Task: estimate the HSE06 result for a (100) film of Fe5Rh (about 13 Å thick).
Answer: calculated band gap 0.00 eV

Q: What does r²SCAN+D3(BJ) give for the (101) Hf5RhSb2 surface [I4/mcm, #140] (thickness t = 12.2 Å)?
A: The calculated band gap is 0.00 eV.

Task: estimate the HSE06 result for the (110) CoPtNi2 surface [P4mm, #99] (thickness t = 3.7 Å).
Answer: calculated band gap 0.00 eV

In the lab, UAsS (P4/nmm) shows a band gap of 0 eV (a metal, no gap).
Q: What does HISS give for UAsS [P4/nmm, #129]?
A: The calculated band gap is 0.00 eV.

Q: What does PBEsol give for the (001) BaPtGe surface [P213, #198] (thickness t = 6.7 Å) (remark: doubtful: so small a gap may close between the k-points)?
A: The calculated band gap is 0.02 eV.

Q: What does HSE06 give for the (11-20) SrPtGa surface [P-6m2, #187] (thickness t = 6.5 Å)?
A: The calculated band gap is 0.00 eV.

Task: estimate the HISS+SOC result for Mg2Zn3S4Se [Cm].
Answer: calculated band gap 3.68 eV

Task: estimate the WC result for PtCu2Al [F-43m, #216].
Answer: calculated band gap 0.00 eV

Q: What does TASK give for Hg3STe2 [Cmc21]?
A: The calculated band gap is 0.00 eV.

Task: estimate the r2SCAN result for the (110) Pt5Pd3 surface [P4/mmm, #123] (thickness t = 7.8 Å).
Answer: calculated band gap 0.00 eV

Task: estimate the sX-LDA result for CdZnSiGeAs4 [I-4, #82].
Answer: calculated band gap 1.33 eV

Q: What does PBEsol give for the (100) CrFe5Ni6 surface [C2/m, #12] (thickness t = 18.2 Å) (remark: doubtful)?
A: The calculated band gap is 0.00 eV.

Q: What does LDA give for the (110) Sr3PbTe4 surface [P4/mmm, #123] (thickness t = 16.4 Å)?
A: The calculated band gap is 1.43 eV.

Task: estimate the LDA result for the (001) Co2PdNi6 surface [C2/m, #12] (thickness t = 14.2 Å).
Answer: calculated band gap 0.00 eV

Q: What does HISS give for the (001) Pt8PdCu2 surface [C2/m, #12] (thickness t = 11.8 Å)?
A: The calculated band gap is 0.00 eV.

Task: estimate the HSE06 result for SrLa2 [I4/mmm, #139].
Answer: calculated band gap 0.00 eV

Task: estimate the LDA result for the (100) ScCuOS surface [P4/nmm, #129] (thickness t = 12.6 Å).
Answer: calculated band gap 1.32 eV

Q: What does HSEsol give for a 2D slab of ZrSe2Br2 [P-1, #2] (2-layer)?
A: The calculated band gap is 2.14 eV.

Task: estimate the HSE06 result for the (10-10) surface of UHg2 [P6/mmm] (4.4 Å film).
Answer: calculated band gap 0.00 eV

Task: estimate the HSE06 result for a (110)-oriented slab of RhPdZnGa (approximately 8 Å thick, with Cd on the outermost Ga sites).
Answer: calculated band gap 0.00 eV

Q: What does MS0 give for a sheet of SnZnS2 [P63mc] (4 layers)?
A: The calculated band gap is 0.00 eV.

Task: estimate the optPBE-vdW result for the (010) Ca3PdNi surface [P21/m, #11] (thickness t = 8.3 Å).
Answer: calculated band gap 0.00 eV

Q: What does PBEsol give for the (11-20) CaCuSb surface [P63/mmc, #194] (thickness t = 4.4 Å)?
A: The calculated band gap is 0.96 eV.

Task: estimate the HSE06 result for a (001) film of HfZr2Rh3 (about 15 Å thick (on the ordered crystal's own axes)).
Answer: calculated band gap 0.00 eV